* Sb2Te3 (antimony tritelluride) (R-3m): PBE+D3(BJ) lattice parameter a 4.274 Å, lattice parameter c 29.82 Å; vs observed: a = 4.264 Å (rhombohedral layered (R-3m), hexagonal cell)
* ZnWO4 (zinc tungsten oxide), thin (001)-oriented layer, film thickness ~7 Å: DFT-PBEsol lattice parameter a 4.671 Å, lattice parameter b 5.717 Å, average nearest-neighbor distance 1.851 Å, height difference Δz between the highest and lowest atoms 6.784 Å
* HfN6Nb3Ta2 (Pm): DFT-r2SCAN lattice parameter a 2.992 Å, lattice parameter b 5.569 Å, lattice parameter c 7.904 Å
* MoS2Se2W (P-6m2), Fe replacing Mo, 25% Fe substitution: r2SCAN+D3(BJ) lattice parameter a 3.242 Å, lattice parameter c 12.59 Å, average bond length at the dopant site (6 nearest neighbors) 2.365 Å, relative change in volume per atom -0.268 %
* AlAsInP (P3m1), at a (0001) biaxial strain of +1%, indices referred to the ordered structure's axes: DFT-PBEsol lattice parameter a 4.119 Å, lattice parameter c 6.654 Å
* Al2BaP2 (P63/mmc): DFT-PBE lattice parameter a 3.975 Å, lattice parameter c 17.92 Å
* Al3N4Sc (Cm): DFT-PBE lattice parameter a 11.66 Å, lattice parameter b 3.227 Å, lattice parameter c 5.630 Å, density 3.258 g/cc, average nearest-neighbor distance 1.925 Å, cell angle beta (conventional cell) 118.9 deg
* TiWCS (P-6m2), Ta substituting for W, 1 in 8: DFT-PBEsol lattice parameter a 3.175 Å, lattice parameter c 11.35 Å, average bond length at the dopant site (3 nearest neighbors) 2.177 Å, relative change in volume per atom 0.375 %
* Zr3WTiC5 (R3m): DFT-r2SCAN lattice parameter a 3.223 Å, lattice parameter c 39.52 Å
* O8Si3Ti (P2/m): DFT-PBEsol lattice parameter a 4.293 Å, lattice parameter b 2.730 Å, lattice parameter c 8.663 Å
* β-tungsten silicide, Mo replacing W, 1 out of 9: DFT-r2SCAN lattice parameter a 4.582 Å, lattice parameter c 6.607 Å, average bond length at the dopant site (10 nearest neighbors) 2.616 Å, relative change in volume per atom -0.024 %
* CoH2O2 (C2/m), Ag replacing Co, 1 out of 6: r2SCAN+rVV10 lattice parameter a 5.597 Å, lattice parameter b 3.211 Å, lattice parameter c 4.501 Å, average bond length at the dopant site (6 nearest neighbors) 2.416 Å, relative change in volume per atom 3.768 %
* GeN4Si2 (Imma), Al replacing Ge, 1 out of 4: DFT-PBEsol lattice parameter a 5.608 Å, lattice parameter b 5.547 Å, lattice parameter c 7.926 Å, average bond length at the dopant site (6 nearest neighbors) 1.965 Å, relative change in volume per atom -0.469 %
* N4NbTi3 (I4/mmm): DFT-PBE lattice parameter a 4.298 Å, lattice parameter c 8.587 Å, density 6.124 g/cc, average nearest-neighbor distance 2.130 Å, minimum atomic pair distance r_min 2.101 Å
* BaZrO3 (BZO) (I4/mcm): DFT-PBE lattice parameter a 5.990 Å, lattice parameter c 8.472 Å
* Al2AsGaIn3P5 (P1): DFT-PBE lattice parameter a 4.068 Å, lattice parameter b 7.057 Å, lattice parameter c 10.79 Å, density 4.040 g/cc, average nearest-neighbor distance 2.442 Å, mean nearest-neighbour (NN) distance of gallium for a coordination number of 4 2.432 Å
* PtS5SeSn2 (P3m1), Fe replacing Pt, 1 out of 4: rev-vdW-DF2 lattice parameter a 3.660 Å, lattice parameter c 16.76 Å, average bond length at the dopant site (6 nearest neighbors) 2.340 Å, relative change in volume per atom -1.267 %
* LaTe3 (lanthanum tritelluride), atomically thin sheet: DFT-PBE lattice parameter a 4.430 Å, height difference Δz between the highest and lowest atoms 9.572 Å
* InGaZnO4 (indium gallium zinc oxide) (R3m), N replacing O (next to 3 In and 1 Zn), 25% N substitution: DFT-PBEsol lattice parameter a 3.302 Å, lattice parameter c 26.41 Å, average bond length at the dopant site (4 nearest neighbors) 2.162 Å, relative change in volume per atom 1.378 %
* In3N4Y (Pm-3m): DFT-r2SCAN lattice parameter a 4.732 Å
* AgBiAsI (R3m): DFT-PBE lattice parameter a 4.214 Å, lattice parameter c 22.89 Å
* Hf3Se4Te2 (P-3m1), S replacing Te, 1 out of 8: PBE+D3(BJ) lattice parameter a 3.742 Å, lattice parameter c 18.83 Å, average bond length at the dopant site (3 nearest neighbors) 2.510 Å, relative change in volume per atom -0.793 %
* In2PSb (P-4m2): DFT-PBEsol lattice parameter a 4.375 Å, lattice parameter c 6.226 Å, density 5.327 g/cc, average nearest-neighbor distance 2.642 Å, mean nearest-neighbour (NN) distance of indium for a coordination number of 4 2.688 Å
* Fe2Co5 (C2/m): DFT-PBE lattice parameter a 7.952 Å, lattice parameter b 3.532 Å, lattice parameter c 5.638 Å, density 8.617 g/cc, average nearest-neighbor distance 2.468 Å, cell angle beta (conventional cell) 98.48 deg